Calculated properties

Within DFT (PBEsol), β-diniobium nitride (space group #162) is found to have a formation enthalpy of -1.1 eV/atom. As measured, it has a formation enthalpy of -0.8832 eV/atom (298.15 K, combustion bomb calorimetry). Within rev-vdW-DF2, SnZr2MoS8 (space group #156) is found to have a formation enthalpy of -1.1 eV/atom. Within vdW-DF-cx, TaHfSe4 (space group #187) is found to have a formation enthalpy of -1.0 eV/atom. Within DFT (PBE), IrHf2NbO8 (space group #35) (remark: doubtful: it includes the strain energy of another functional's geometry) is found to have a formation enthalpy of -2.6 eV/atom. Within DFT (r2SCAN), Sn6SSe3Te2 (space group #12) is found to have a formation enthalpy of -0.3 eV/atom. Within PET-OMat-S (machine-learned potential), CaRu2P2 (space group #139) is found to have a formation enthalpy of -0.9 eV/atom. Within DFT (PBEsol), HfSi3C2Ge2 (space group #35) (remark: doubtful: it includes the strain energy of another functional's geometry) is found to have a formation enthalpy of 0.2 eV/atom. Ti2GeO6 (space group #21) was studied in revPBE, where its formation enthalpy equals -2.5 eV/atom. AgGaSSe (space group #156) was studied in PBE+D3(BJ)-ATM, where its formation enthalpy equals 0.0 eV/atom. Within vdW-DF2, Ti2TaNb2N5 (space group C2/m) (remark: doubtful: it includes the strain energy of another functional's geometry) is found to have a formation enthalpy of -1.3 eV/atom. Al2SeS (space group Cm) was studied in DFT-LDA (remark: doubtful: it includes the strain energy of another functional's geometry), where its formation enthalpy equals -0.8 eV/atom. NbTa (space group Pm-3m) was studied in DFT (PBE), where its formation enthalpy equals 0.0 eV/atom. Within DFT (PBE), In2B2N3P (space group #8) is found to have a formation enthalpy of 0.1 eV/atom. Within MACE-MPA-0+D3(BJ) (machine-learned potential), ScIn2GaO6 (space group #146) is found to have a formation enthalpy of -2.3 eV/atom. Bi4PO4Cl (space group #12) was studied in DFT (PBEsol) (remark: doubtful: it includes the strain energy of another functional's geometry), where its formation enthalpy equals -1.0 eV/atom. B2Al3P4As (space group #160) was studied in DFT (PBEsol), where its formation enthalpy equals -0.2 eV/atom. Within SevenNet-l3i5 (machine-learned potential), tausonite (strontium titanate) is found to have a formation enthalpy of -3.1 eV/atom. Experimentally, it has a formation enthalpy of -398.9 kcal/mol. Within DFT (PBE), Fe14CoNi (space group #65) is found to have a formation enthalpy of 0.0 eV/atom. Sr2FeBiO6 (space group #225) was studied in DFT-LDA (remark: not the ground state; doubtful: it includes the strain energy of another functional's geometry), where its formation enthalpy equals -2.3 eV/atom. A nanosheet of SnPt2Se6 was studied in SevenNet-0 (machine-learned potential), where its formation enthalpy equals -0.4 eV/atom. Within DFT (PBEsol), sodium yttrium fluoride (space group #166) is found to have a formation enthalpy of -3.7 eV/atom. In experiments on NaYF4 (alloy, P-6), the formation enthalpy is -2311 kJ/mol (298 K, oxide melt solution calorimetry). Co2NI (space group #156) was studied in DFT (PBE) (remark: doubtful), where its formation enthalpy equals 0.4 eV/atom. Within DFT (PBE), TiSnS (space group #156) is found to have a formation enthalpy of -0.7 eV/atom. Within DFT-LDA, In6NP2As3 (space group P3m1) is found to have a formation enthalpy of -0.1 eV/atom. W3Ag (space group #10) was studied in AM05, where its formation enthalpy equals 0.5 eV/atom. K3In3Bi2 (space group P-6m2) was studied in MACE-MPA-0 (machine-learned potential), where its formation enthalpy equals -0.1 eV/atom. Within PET-OMat-S (machine-learned potential), ordered Ta0.2Nb0.8C (space group #12) is found to have a formation enthalpy of -0.5 eV/atom. Within optB88-vdW, RhCo6Ni5 (space group #156) (remark: doubtful: it includes the strain energy of another functional's geometry) is found to have a formation enthalpy of 0.0 eV/atom. Within DFT (PBEsol), YAsTeSe (space group #160) is found to have a formation enthalpy of -0.6 eV/atom. YAlN2 (space group P3m1) was studied in PET-OMat-S+D3(BJ) (machine-learned potential), where its formation enthalpy equals -1.4 eV/atom. VW (space group Pm-3m) was studied in DFT (PBE), where its formation enthalpy equals -0.1 eV/atom. Sn7Si (space group P3m1) was studied in DFT (r2SCAN), where its formation enthalpy equals 0.1 eV/atom.